Simulation summary

Q: What does PBE give for N2OTiZr in No. 9?
A: The bulk modulus is 185 GPa.

Task: estimate the PET-OMat-S (machine-learned potential) result for the (11-20) facet of CHfW in No. 156 (thickness t = 4.6 Å).
Answer: surface formation energy 2.74 J m⁻²

Q: What does BLYP give for neutral hafnium on the titanium site in ordered Hf0.75Ti0.25C in No. 65 (calculated in a cell of 32 atoms)?
A: The D(E) averaged from about 0.4 eV below to about 0.4 eV above E_F is 0.147 states/eV per atom.

Q: What does EAM (force field) give for the (100) surface of Co2Al3 in C2/m (7.4 Å film) (remark: doubtful: the cells may differ in a second way, such as a distortion that only some of them made, so their differences needn't come from the stated change)?
A: The surface formation energy is 1.26 J m⁻².

Q: What does PET-MAD-S 1.6 (machine-learned potential) give for CHfN2Zr2 in No. 63?
A: The Voigt–Reuss–Hill shear modulus is 150.4 GPa, the polycrystalline Young's modulus (Hill) is 362.7 GPa, the highest phonon frequency at q = 0 for the cell used in the calculation is 554.0 cm^-1 and the mixing energy relative to Zr3CN2 and Hf3CN2 in the I4/mmm structure is 1.847 meV per atom.

Q: What does HSE06 give for a sheet of Bi5SbSe9?
A: The calculated energy gap is 1.19 eV.

Measurements on bulk LaNbO4 (monoclinic fergusonite, C2/c) find a band gap of 4.35 eV (powder, UV-vis diffuse reflectance).
Task: estimate the HSE06@PBE result for the (010) facet of fergusonite lanthanum niobate in No. 15 (thickness t = 5.7 Å) (remark: doubtful).
Answer: calculated lowest direct bandgap 6.773 eV

Q: What does rSCAN give for MgZn3O4 in P-43m (remark: doubtful: it includes the strain energy of another functional's geometry)?
A: The mixing energy relative to ZnO and MgO in the F-43m structure is -7.266 meV per atom.

Task: estimate the PBE0@PBE result for the (001) facet of HfO4Sn in No. 14 (thickness t = 8.0 Å).
Answer: electron affinity χ 3.38 eV

Task: estimate the r2SCAN+rVV10 result for the (11-20) facet of AlAsIn2Sb2 in No. 156 (thickness t = 11.1 Å).
Answer: electron affinity χ 4.10 eV

Q: What does LDA give for the (11-20) facet of Al3As4In2Sb in No. 160 (thickness t = 4.2 Å)?
A: The electron affinity χ is 3.76 eV.

Q: What does LDA give for the (001) surface of thenardite (Na2SO4) in Fddd (9.4 Å film) (remark: doubtful: it includes the strain energy of another functional's geometry)?
A: The surface formation energy is 0.49 J m⁻².